Calculations on Ni3Zn(111) surface [Pm-3m] with r2SCAN yield an electron work function of 4.8 eV.
Calculations on Pb3(BO3)2 [C2/m] with optB86b-vdW yield a magnetic moment per atom of 0.0 Bohr magnetons per atom.
Calculations on In5As3Se3 [Pmm2] with DD-RSH-CAM with spin-orbit coupling yield a calculated DD-RSH-CAM minimum direct gap minus fundamental gap of 0.00 eV.
Calculations on Mg15MnS16 [Im-3m] with r2SCANh (remark: the magnetic order is undecided) yield a largest local moment of 4.45 Bohr magnetons, a net magnetization of 0.10 T and an energetic preference for ferromagnetism over the lowest-lying alternative ordering of -1 meV per magnetic atom.
With HSE06, we obtain for RbTlSe3 [Cmc21] a calculated E_g of 1.3 eV.
With PBEsol, we obtain for RuB2 [Pmmn] an elastic shear modulus of 176 GPa and a Young's modulus (Y) of 442 GPa. In the lab, it shows a Young's modulus of 366 GPa (polycrystal, nanoindentation).
With r2SCAN+rVV10, we obtain for Cd3ZnSe4 [P-43m] a bulk modulus B_0 of 57 GPa.
Calculations on La3V2N6(001) surface [I4/mmm] with RPBE yield an O adsorption energy (RPBE) of 1.125 eV.
With r2SCAN+rVV10, we obtain for Cs3As2Cl9 [Pnma] an average volume per atom of 29 Å³/atom.
With r2SCAN, we obtain for Ti16B [P-3m1] (no spin) a ρ_calc of 4.49 g/cm^3, a cohesive energy per atom of 4.78 eV atom⁻¹ and a density of states at the Fermi level of 0.617 per eV per atom.
Calculations on KAg2BiS3(011) surface [P-1] with r2SCAN+rVV10 yield a surface energy of 0.4 J/m2.
Calculations on BiSc3(BO3)4 [R32] with HSE06 yield a calculated minimum direct band gap of 5.38 eV, a calculated fundamental gap including spin–orbit effects of 4.18 eV, a ρ_calc of 4.38 g/cm^3 and an energy above the lowest-energy combination of other phases of 0 meV/atom.
With r2SCAN, we obtain for Ti2MoIn [Fm-3m] a bulk modulus B_0 of 151 GPa.
With r2SCAN, we obtain for the neutral Ni vacancy (V_Ni) in gamma′-Ni3Ga (Ni-rich) an energy of formation of 1.5 eV.
Calculations on Eu7Er8TaTe16 [R-3m] with r2SCAN+rVV10 yield an average volume per atom of 30 Å³/atom.
Calculations on TaOs3(221) surface [Pm-3m] with r2SCAN yield an electron work function of 4.7 eV.